Computed values

BLYP gives an intermetallic Hf$_{2}$Pd(100) slab (I4/mmm) (9.8 Å slab) an electron work function of 2.81 eV.
PBE+D3(BJ) gives the Li$_\text{i}^{0}$ defect in ordered Cd$_{0.75}$Zn$_{0.25}$S (P1) (32-atom cell, chemical potentials of the pure elements) an energy of formation of -0.10 eV.
r2SCAN meta-GGA gives cubic CsPbBr$_{3}$ a volume per atom of 41.8 Å³ per atom. As measured, it has a volume of 40.45 Å³/atom (diffraction).
DFT-LDA gives VPt$_{3}$Se$_{8}$ (vanadium platinum selenide) (P$\bar{3}$m1) a DOS within ~0.4 eV of E$_{F}$ of 0.393 states/eV per atom, a near-E$_{F}$ spin polarization of 41.39 % and a highest spin moment of any atom of 1.731 Bohr magnetons.
r2SCAN+D3(BJ) predicts that ZrSnO$_{4}$ (zirconium tin oxide) (I4$_{1}$/a) has a volume per atom of 11.4 Å³ per atom.
DFT (PBE) predicts that the (11-20) surface of CaAl2Si2 (P-3m1) (4.2 Å film) has a surface energy of 0.85 J/m2.
DFT-LDA gives an ordered CdSe$_{0.4}$Te$_{0.6}$(010) slab (Cm) (4.6 Å slab) (remark: doubtful: it includes the strain energy of another functional's geometry) a surface energy of 0.30 J/m2.
DFT-LDA gives a freestanding sheet of TiPS$_{3}$ (R$\bar{3}$) (number of layers: 1) (remark: doubtful) a DOS at E$_{F}$ of 0.713 states/eV per atom and a highest spin moment of any atom of 0.004 Bohr magnetons.
PBE+D3(BJ) predicts that a Ga$_{2}$AlPAs$_{2}$(11$\bar{2}$0) slab (P3m1) (6.0 Å slab) (remark: doubtful: it includes the strain energy of another functional's geometry) has a surface energy of 0.96 J/m2.
LAK predicts that Sn$_{2}$SiGeO$_{8}$ (P1) (remark: doubtful: it includes the strain energy of another functional's geometry) has a formation energy of -1.97 eV per atom.
DFT (PBEsol) gives the Zr$_\text{Y}$ defect in rock-salt YP (Fm$\bar{3}$m) (25% Zr doping) a DOS within ~0.4 eV of E$_{F}$ of 0.214 states/eV per atom.
DFT (PBE) predicts that the Hg$_\text{Al}$ defect (site 1 of 2) in InGaAlAs$_{3}$ (indium gallium aluminum arsenide) (P1) (1 out of 4) has an energy of substitution of 1.62 eV.
HSE06 hybrid DFT gives a (001) thin film of HfNi$_{4}$As$_{2}$ (hafnium nickel arsenide) (≈8-Å-thick layer with the outermost Ni substituted by Pt, indices in the ordered crystal's lattice basis) an electron work function of 5.00 eV.
DFT (PBE) gives HfTiZr$_{2}$O$_{8}$ (hafnium titanium zirconium oxide) (C222) a relative permittivity ε$_{r}$ (electronic contribution, averaged over directions) of 4.835.
DFT-LDA predicts that a sheet of 3R-MoSSe (R3m) (2 layers) (remark: doubtful) has a valence band maximum below the vacuum level of 4.68 eV.
DFT (PBEsol) gives the (11-20) surface of MgS2 (R-3m) (9.8 Å film) an EA of 3.95 eV.
DFT (PBEsol) predicts that ScIn3O6 (R3) has a cell length a of 5.464 Å, a cell parameter along the c axis of 14.50 Å, a density of 6.449 g/cm3, a mean nearest-neighbor separation of 2.104 Å and an average nearest-neighbor distance around In (CN = 6) of 2.197 Å.
HSE06 hybrid DFT gives the (11-20) surface of InGaS3 (R3c) (12.9 Å film) a calculated band-gap energy of 2.46 eV. Experiment gives bulk InGaS3 (P61) a band gap of 2.73 eV (imaging spectroscopic ellipsometry).
MS2 gives a TaWGeSi$_{3}$(010) slab (Amm2) (9.2 Å slab) a DOS within ~0.2 eV of E$_{F}$ of 0.523 states/eV per atom.
DFT (PBE) gives a neutral Se-on-Pt antisite in 1T-PtSe2 (P-3m1) (under +1.5% of biaxial strain in the (0001) plane, 27-atom cell, Pt-rich) (remark: doubtful: it includes the strain energy of another functional's geometry) an energy of formation of 2.31 eV.
DFT (PBEsol) predicts that Ca$_{2}$GaTaO$_{6}$ (calcium gallium tantalum oxide) (I4/m) has a static relative permittivity of 36.9. Measurements on Ca2GaTaO6 (complex perovskite) find a static permittivity of 25 (at microwave frequency).
HSE06 hybrid DFT predicts that the (001) surface of clinopyroxene MgGeO3 (C2/c) (10.2 Å film) has an EA of 3.34 eV.
DFT-LDA gives the S$_\text{Se}$ defect in rock-salt PbSe (1 out of 16) (remark: doubtful: it includes the strain energy of another functional's geometry) an energy of substitution of -0.13 eV.
r2SCAN meta-GGA predicts that LaFeO$_{3}$ (lanthanum iron oxide) (R$\bar{3}$c) has a magnetization M of 0.80 μ_B/atom. When LaFeO3 (orthorhombic perovskite, Pnma) is measured, the saturation moment per atom is 0.0088 μB (single crystal, in a saturating field, weak ferromagnetic moment of canted antiferromagnet).
DFT (PBE) predicts that the Cl$_\text{S}$ defect (site 2 of 2) in 4H-ZnS (+2.4% equibiaxial strain parallel to (0001), Cl doping level 6.25%) has a cell length a of 3.941 Å, a cell parameter along the c axis of 12.55 Å, a ⟨d$_{NN}$⟩ (dopant site, 4-fold coordination) of 2.608 Å and a ΔV/V (per-atom volumes) of 1.035 %.
revPBE gives the Zn$_\text{Ga}$ defect (6-fold site) in alpha-Ga$_{4}$GeO$_{8}$ (C2/m) (1 out of 8) a total magnetization of the cell of 1 Bohr magnetons and a highest spin moment of any atom of 0.181 Bohr magnetons.
DFT-LDA gives a sheet of Sb2Te3 (R-3m) (3 layers) an energy of cleavage of 0.33 J/m2.
DFT (PBEsol) gives rutile-type RuO$_{2}$ a volume per atom of 10.3 Å³ per atom. In the lab, RuO2 (P42/mnm) shows a volume of 10.45 Å³/atom (diffraction).
DFT-LDA gives the (010) surface of GeSi2N4 (P21/m) (5.9 Å film) a surface energy of 2.76 J/m2.
AM05 predicts that Hf4TiSnSiGeO16 (Pmmm) (remark: doubtful: the cell and its end members may not have kept one structure) has a formation energy referenced to the Pmmm phases of Hf$_{4}$Sn$_{2}$SiGeO$_{16}$ and Hf$_{4}$Ti$_{2}$SiGeO$_{16}$ of 7.297 meV atom⁻¹.
PBE+D3(BJ) gives a chalcopyrite CuInSe$_{2}$(110) slab (I$\bar{4}$2d) (4.2 Å slab) a valence band maximum below the vacuum level of 5.21 eV. When CuInSe2 (I-42d) is measured, the ionisation energy is 5.65 eV (single crystal, (011) face, photoelectron spectroscopy).
PW91 predicts that a rock-salt NbC(001) slab (11.2 Å slab) has an electron work function of 3.72 eV. Measurements on NbC (Fm-3m) find a work function of 4.02 eV (298 K).